We ran PBE on the (010) surface of orthorhombic WTa3O8 (tungsten tantalum oxide) (Cmmm, No. 65) (7.1 Å film) and found that its E_vac − EF is 5.00 eV. When Pb substituting for Sb in Ba2AgSb (Fm-3m) (1 in 8) is calculated with MACE-MPA-0 (machine-learned potential), the substitutional energy is 0.96 eV. When wurtzite BAs (P63mc) is calculated with MACE-MPA-0 (machine-learned potential), the V/N is 14.1 Å3/atom. When BAs (F-43m) is measured, the volume is 13.63 Å³/atom (diffraction). When a monoclinic scandium orthoaluminate(001) slab (C2/m, No. 12) (17.3 Å film) is calculated with PBEsol, the electron affinity χ is 3.14 eV. We ran PBEsol on NaLiY2Se4 (C2/m) and found that its shortest nearest-neighbor distance is 2.828 Å. When a rhombohedral aluminium oxide(11-20) slab (R3m, No. 160) (6.0 Å film) is calculated with PBE (remark: doubtful: it includes the strain energy of another functional's geometry), the specific surface energy is 1.08 J m-2. Experimentally, Al2O3 (phase not stated) has a mean surface energy of 0.905 J/m² (face). When a neutral Mg-on-Sn antisite in MgSn2Br6 (P-31m) (27-atom cell, from the pure elements) is calculated with PBE (remark: doubtful: it includes the strain energy of another functional's geometry), the E_form is -2.37 eV. When the (110) surface of Heusler MnNi2Sb (Fm-3m) (6.3 Å film) is calculated with WC, the density of states within about 0.2 eV of the Fermi energy is 0.715 states/eV per atom, the spin polarization ratio near the Fermi energy is -14.64 % and the highest spin magnetic moment among all atomic sites is 3.695 μ_B.